Calculated properties

GFN1-xTB (tight binding) gives 2H-WSSe (P63mc) ((0001)-plane biaxial strain: +2%, cell clamped out of plane) (remark: doubtful: it relaxed to a cell whose proportions differ from the given one's by over 8%) an energy relative to the unstrained structure of 9.577 meV per atom and an average in-plane stress (tensile positive) of 4.138 GPa.
GGA-PBE predicts that EuCo2Si2 (I4/mmm) (-1% biaxial strain in the (001) plane) has a cell length a of 3.875 Å, a lattice parameter c of 10.13 Å, a crystallographic density Dx of 7.114 g/cm³, an avg. NN distance rNN of 2.427 Å, a minimum first-shell coordination distance d_min of Si of 2.270 Å and a longest center-to-vertex distance in the Si coordination polyhedron of 2.270 Å. In experiments on unstrained EuCo2Si2 (I4/mmm), a = 3.922, c = 9.836 Å (300 K, synchrotron powder diffraction).
GGA-PBEsol gives Ga4Al2P3As3 (P3m1) (+1% uniaxial strain along [11-20]) a hole effective mass (harmonic mean over directions) of 0.220 m_e, an energy relative to the unstrained structure of 0.748 meV per atom and an axial stress under uniaxial loading (tensile positive) of 1.188 GPa.
PET-MAD-S 1.6 (machine-learned potential) gives orthorhombic Ti8CN3 (C222) ((001)-plane biaxial strain: +3%, cell clamped out of plane) an energy relative to the unstrained structure of 27.58 meV per atom and an average in-plane stress (tensile positive) of 10.94 GPa.